DFT results

crystal & space group & system & lab value & theory & remark & result \\
\hline
alpha-Pt$_{2}$Si & - & +2.4% biaxial strain in the (110) plane & - & GGA-PBEsol & - & DOS within ~0.2 eV of E$_{F}$ 0.255 states/eV per atom; average electron speed at the Fermi level 10.39 10⁵ m/s; strain energy 23.86 meV per atom; average of the two in-plane principal stresses (tension taken as positive) 9.928 GPa \\
Fe3Ga3N4Cl4 & Imm2 & +1.6% biaxial strain in the (001) plane & - & MACE-MPA-0 (machine-learned potential) & - & volume 15.4 Å^3/atom \\
WGeO$_{4}$ & P4/mmm & - & - & MACE-MPA-0 (machine-learned potential) & - & minimum optical phonon frequency ω$_{min}$ at the Γ point (imaginary modes negative) -289.2 cm^-1 \\
BaPbSn2O6 & Amm2 & - & - & GGA-PBEsol & - & ΔH$_{f}$ -1.91 eV/atom \\
TlGaPAs & P3m1 & - & - & GGA-PBEsol & - & minimum optical phonon frequency ω$_{min}$ at the Γ point (imaginary modes negative) 36.90 cm^-1 \\
TlSe-type TlInS2 & I4/mcm & +1.5% shear strain between [001] and [100] & unstrained TlInS2 (monoclinic layered, C2/c): band gap = 2.23 eV (300 K, optical measurements) & r2SCAN meta-GGA & - & theoretical electronic band gap 1.24 eV \\
cementite-type Ni$_{3}$C & - & - & - & LDA (VWN) & - & theoretical electronic band gap 0.00 eV \\
CuI & P3m1 & +1% biaxial strain in the (0001) plane & unstrained CuI (F-43m): electron mass = 0.33 m_e (weighted average over directions) & GLLB-SC & - & electron effective mass 0.23 m_0 \\
KScHf$_{2}$O$_{6}$ & Amm2 & - & - & r2SCAN meta-GGA & doubtful & ΔH$_{f}$ -3.36 eV/atom \\
hexagonal diamond Sn & P6$_{3}$/mmc & - & Sn (I41/amd): bulk modulus = 58.2 GPa (cast) & MACE-MPA-0 (machine-learned potential) & - & compression modulus 39 GPa \\
HfWC$_{2}$ & R$\bar{3}$m & -1% uniaxial strain along [1-100] & - & MACE-MPA-0 (machine-learned potential) & - & volume 11.2 Å^3/atom \\
Hf$_{2}$MoVO$_{8}$ & Cmm2 & - & - & GGA-PBE & - & highest spin moment of any atom 1.476 μ_B \\
NaAgSn & P6$_{3}$/mmc & - & - & TPSS & - & DOS within ~0.2 eV of E$_{F}$ 0.385 states/eV per atom \\
ZrSiO4 & Pmc21 & - & - & r2SCAN meta-GGA & doubtful & orientationally averaged effective hole mass (harmonic average) 3.202 m_0 \\
BiGaSe$_{2}$Te & P3m1 & - & - & r²SCAN+D3(BJ) & - & cell parameter a 4.017 Å; unit-cell parameter c 29.03 Å; mass density 6.929 g/cc; mean nearest-neighbour distance 2.800 Å; smallest first-neighbour distance of gallium 2.584 Å; distance from Ga to its farthest first-shell neighbor 2.899 Å \\
ordered Ge$_{0.375}$Si$_{0.625}$ & Amm2 & +2% biaxial strain in the (100) plane, other dimensions held & - & GGA-PBE & doubtful: the gap is so narrow that the bands may be inverted & orientationally averaged effective hole mass (harmonic average) 0.132 m_0 \\